DFT results

Formula & Symmetry & Case & Functional & Remark & Result & expt. \\
\hline
Rh & - & (311) film, about 11 Å thick, with Pt for the outermost Rh & DFT (PBEsol) & - & density of electronic states g(E) within roughly 0.2 eV on either side of the Fermi level 1.358 states/eV per atom & - \\
monoclinic GeSi$_{2}$N$_{4}$ & P2$_{1}$/m & neutral Si self-interstitial, supercell size: 28 atoms & DFT (PBEsol) & - & largest displacement magnitude among host-lattice atoms 2.429 Å & - \\
trigonal LiAlS$_{2}$ & P3m1 & (11$\bar{2}$0) facet, 5.6 Å thick film & DFT (PBE) & doubtful: it includes the strain energy of another functional's geometry & E$_{surf}$ 0.33 J/m^2 & - \\
rhombohedral WS$_{2}$ & - & nanosheet, 3-layer & PBE+rVV10L & doubtful & effective mass of electrons 0.30 m0 & - \\
rhombohedral Ca$_{2}$N & R$\bar{3}$m & (11$\bar{2}$0) facet, 7.1 Å thick film & PET-OMat-S (machine-learned potential) & - & E$_{surf}$ 0.64 J/m^2 & - \\
orthorhombic SiGe & Iba2 & (100) facet, H-terminated 10.2 Å slab & DFT (PBEsol) & - & electron affinity 4.00 eV & - \\
RbAgF3 & I4/mcm & - & DFT (PBEsol) & - & average volume per atom 16.4 Å^3/atom & volume 16.94 Å³/atom (diffraction) \\
rhombohedral InAu$_{2}$BiSb$_{2}$ & R3m & neutral vacant Au site (8-fold site), 24-atom simulation cell, with respect to the elemental phases & SevenNet-l3i5 (machine-learned potential) & doubtful: it relaxed to a cell whose proportions differ from the given one's by over 8% & formation energy E$_{f}$ 0.42 eV & - \\
tetragonal YScN$_{2}$ & P4/mmm & (110) facet, 9.5 Å thick film & r2SCAN+rVV10 & doubtful: it includes the strain energy of another functional's geometry & E$_{surf}$ 1.27 J/m^2 & - \\
monoclinic Hf$_{3}$ZrS$_{4}$Se$_{4}$ & Pm & - & DFT (PBE) & - & calculated bandgap 0.40 eV & - \\
orthorhombic GeSc$_{2}$SeTe$_{3}$ & Imm2 & (010) facet, 8.8 Å thick film & HSE03 & - & IP 4.85 eV & - \\
monoclinic LaYO$_{3}$ & C2/m & (010) facet, 3.8 Å thick film & HSE06@PBE & - & IP 5.42 eV & - \\
trigonal Na$_{2}$LiF$_{3}$ & P$\bar{3}$m1 & neutral vacant Li site, 24-atom simulation cell, with respect to the elemental phases & DFT (PBE) & - & formation energy E$_{f}$ 6.49 eV & - \\
L12 Ni3Pd & Pm-3m & - & MACE-MPA-0 (machine-learned potential) & - & ΔE$_{f}$ 0.04 eV/atom & - \\
pyrite PtP$_{2}$ & - & (001) facet, 11.4 Å thick film & SCAN & - & calculated direct band gap 0.360 eV & - \\
NbGa3 & I4/mmm & (100) surface, 7.7 Å film & DFT (PBE) & - & E$_{surf}$ 1.51 J/m^2 & - \\
scheelite-type PbMoO$_{4}$ & - & - & PET-OMAD-S (machine-learned potential) & - & average volume per atom 14.7 Å^3/atom & volume 14.90 Å³/atom (diffraction) \\
Si-I & - & neutral monovacancy, supercell size: 32 atoms & PW91 & doubtful: the moment doesn't fit the electron count, so bands are partly filled on this k-mesh & cell spin magnetic moment 0.667 μB; largest local magnetic moment (spin contribution) 0.099 μB & - \\
tetragonal Na$_{8}$IrPtO$_{8}$ & P4/m & - & SevenNet-0 (machine-learned potential) & - & bulk modulus 28 GPa & - \\
rhombohedral LiYS$_{2}$ & R$\bar{3}$m & Ti substituting for Y, 25% Ti substitution & hybrid DFT (HSE06) & - & cell spin magnetic moment 1 μB; largest local magnetic moment (spin contribution) 0.835 μB & - \\
trigonal MgCd$_{2}$Te$_{3}$ & P3m1 & (11$\bar{2}$0) facet, 4.7 Å thick film & r2SCAN+D4 & - & electron affinity 3.22 eV & - \\
low cristobalite (SiO$_{2}$) & - & (001) facet, 12.4 Å thick film & DFT (PBE) & - & electron affinity 4.37 eV & SiO2 (amorphous): electron affinity 0.9 eV (300 K, approximate) \\
orthorhombic SnGeSe$_{2}$ & Pmc2$_{1}$ & - & DFT (LDA) & - & calculated bandgap 0.53 eV & - \\
trigonal TaNbC & P3m1 & P substituting for C, 1 in every 9 substituted & SCAN & - & density of electronic states g(E) within roughly 0.4 eV on either side of the Fermi level 0.354 states/eV per atom & - \\
LuRu3C & Cmmm & neutral C interstitial, under +2.4% of biaxial strain in the (110) plane (on the ordered crystal's own axes), 30-atom cell & optB88-vdW & - & density of electronic states g(E) within roughly 0.4 eV on either side of the Fermi level 0.505 states/eV per atom & - \\
Hf2CN & Pmmn & - & DFT (PBEsol) & - & density of electronic states g(E) within roughly 0.2 eV on either side of the Fermi level 0.181 states/eV per atom & - \\
orthorhombic CoPt & Pmma & (001) facet, 4.6 Å thick film & DFT (PBEsol) & - & mean nearest-neighbor separation 2.553 Å; slab thickness between the outermost nuclei 2.720 Å; minimum nearest-neighbour distance 2.553 Å & - \\
tetragonal RuIrSi$_{2}$ & P4/mmm & In substituting for Ir, 1 in every 8 substituted & DFT (LDA) & doubtful: it includes the strain energy of another functional's geometry & substitution energy 3.59 eV & - \\
monoclinic GdInO$_{3}$ & C2/m & - & DFT (PBE) & - & net spin moment 1.40 μ_B/atom & - \\
rock-salt SnTe & Fm-3m & (110) surface, 11.3 Å film & MS2 & - & WF 4.39 eV & SnTe (cubic, Fm-3m): work function 5.4 eV (298 K) \\
NbWS2Se2 & Pm & - & PBE+D3(BJ) & - & density of electronic states g(E) within roughly 0.4 eV on either side of the Fermi level 0.380 states/eV per atom & - \\
InGaNAs & R3m & (11-20) surface, 7.4 Å film & PBE+D3 & - & electron affinity 4.29 eV & - \\